Task: estimate the LDA result for kesterite-type copper zinc germanium selenide.
Answer: unit cell dimension a 5.507 angstrom and c-axis length 10.92 angstrom
As measured, it has a = 5.61 Å (X-ray diffraction).